## SnMoS4 in Cm, monoclinic
rVV10 results
lowest optical phonon at the zone centre (negative if imaginary): 55.64 cm⁻¹

## HfZrAg2 in P4mm, tetragonal
WC results
density of states within about 0.2 eV of the Fermi level: 0.540 states/eV per atom
mean Fermi velocity: 4.761 10⁵ m/s

## MgB2GeO6 in R-3
r2SCAN+rVV10 results
formation energy: -2.54 eV per atom

## Sr2LaFeO6 in Fm-3m, cubic
vdW-DF-cx results
remark: not the ground state; doubtful: it includes the strain energy of another functional's geometry
formation energy: -2.65 eV per atom

## Ga5N4Sb in Imm2, orthorhombic
PET-MAD-S 1.6 (machine-learned potential) results
shear modulus (Hill average): 71.19 GPa
Young's modulus (Hill average): 179.9 GPa
Poisson's ratio (Hill average): 0.263
longitudinal speed of sound in a polycrystal: 5.909 km/s
transverse speed of sound in a polycrystal: 3.349 km/s
elastic Debye temperature: 462.6 K

## Zr2SnS3Se3 in P3m1, trigonal
rVV10 results
bulk modulus: 37 GPa

## ZrPt2S2Te4 in P3m1, trigonal, +2.25% biaxial strain in the (0001) plane
HISS results
density of states within about 0.2 eV of the Fermi level: 0.267 states/eV per atom

## Rb4KH5 in R-3m, rhombohedral, -3% biaxial strain in the (0001) plane
DFT (PBEsol) results
lowest optical phonon at the zone centre (negative if imaginary): 34.61 cm⁻¹
mean electronic relative permittivity: 2.990
long-wavelength refractive index (mean over directions): 1.729
birefringence (extraordinary less ordinary index): 0.006

## CsLiCuAgBr4 in C2, monoclinic
DFT (r2SCAN) results
formation energy: -1.23 eV per atom

## LiReCl6 in C2/m, monoclinic
rVV10 results
remark: doubtful
largest spin moment on one atom: 1.315 μB

## Ge2MnTe4 in C2/m, monoclinic
DFT (r2SCAN) results
volume: 28.0 Å³ per atom

## MnCo in Pmma, orthorhombic, at 4 GPa
DFT (r2SCAN) results
density of states within about 0.2 eV of the Fermi level: 0.812 states/eV per atom
mean Fermi velocity: 3.179 10⁵ m/s

## TiO2 in P3_221, trigonal
PET-OMat-S+D3(BJ) (machine-learned potential) results
volume: 17.2 Å³ per atom
experimental value: TiO2 (P42/mnm): volume = 10.41 Å³/atom (diffraction)

## Fe2P in I4/mcm, tetragonal
DFT (r2SCAN) results
net magnetic moment: 1.39 μB per atom
experimental value: Fe2P (hexagonal, P-62m): saturation moment per atom = 0.98 μB

## Hg4BeS4Se in R3m
DFT (PBEsol) results
lowest optical phonon at the zone centre (negative if imaginary): 19.92 cm⁻¹

## Sc2LiGa3 in P3m1, trigonal
HISS results
volume: 17.8 Å³ per atom

## SrCaAu2Ga2 in P-3m1, +1.5% uniaxial strain along [1-100]
hybrid DFT (HSE06) results
remark: without LO-TO splitting
highest zone-center phonon frequency: 207 cm⁻¹

## IrCoCu2Al4 in Cmm2, orthorhombic
hybrid DFT (HSE06) results
remark: doubtful: it includes the strain energy of another functional's geometry
formation energy: -0.54 eV per atom

## α-Ti in P63/mmc, +1.5% biaxial strain in the (10-10) plane
optB86b-vdW results
theoretical band gap: 0.00 eV
experimental value: unstrained Ti (P63/mmc): band gap = 0 eV (a metal, no gap)

## CdZnSSe in P6_3mc, hexagonal
DFT (r2SCAN) results
lowest optical phonon at the zone centre (negative if imaginary): 32.66 cm⁻¹
mean lattice thermal conductivity at 300 K: 9.759 W/(m K)
lattice thermal conductivity across the c axis at 300 K: 10.71 W/(m K)
lattice thermal conductivity along the c axis at 300 K: 7.851 W/(m K)
mean lattice thermal conductivity at 300 K with a single isotope of each element: 10.19 W/(m K)

## Ba2GeO4 in Fddd, orthorhombic, on the lattice of Ba2SiO4
DFT (r2SCAN) results
remark: doubtful: two programs disagree under PBEsol
mean distance to the nearest neighbour: 2.001 Å
mean distance from the Ge site to its 4 nearest neighbours: 1.759 Å

## ScZn3GaO6 in R3m
MACE-MPA-0 (machine-learned potential) results
bulk modulus: 147 GPa

## ZrSe2Br2 in C2/m, monoclinic
HSE03+SOC results
theoretical smallest direct gap: 1.823 eV

## RhCu2Ag2 in C2/m, monoclinic
DFT (r2SCAN) results
formation energy: 0.17 eV per atom

## CsCl-type CoFe
r2SCAN+SOC results
density of states within about 0.2 eV of the Fermi level: 0.366 states/eV per atom
largest spin moment on one atom: 3.034 μB
largest orbital moment on one atom, in size: 0.060 μB
experimental value: ordered moment = 2.9 μB (for Fe)

## SnAs3 in Pmm2
HSEsol results
density of states within about 0.2 eV of the Fermi level: 0.241 states/eV per atom

## gamma-Ge3N4 in Fd-3m, cubic
r2SCAN+D3(BJ) results
static dielectric constant: 14.5
experimental value: Ge3N4 (phase not stated): static permittivity = 6.5 (film)

## W3Pt in P2/m, monoclinic
DFT (r2SCAN) results
volume: 15.8 Å³ per atom

## Zr3V2Zn in P4/mmm, tetragonal
r2SCAN+D3(BJ)-ATM results
remark: not the ground state; doubtful
volume: 18.0 Å³ per atom

## Cs6H4IBr in C2/m
DFT (r2SCAN) results
theoretical band gap: 3.11 eV

## Si in Ia-3, cubic, at 4 GPa
SG4 results
remark: without LO-TO splitting
highest zone-center phonon frequency: 511 cm⁻¹
experimental value: Si (diamond, Fd-3m) at ambient pressure: highest zone-centre phonon = 521 cm⁻¹ (Raman scattering)

## In3AlSb2As2 in C2, monoclinic, at 2 GPa
hybrid DFT (HSE06) results
longest distance from As to its first shell of neighbours: 2.635 Å
change in volume: -3.375 %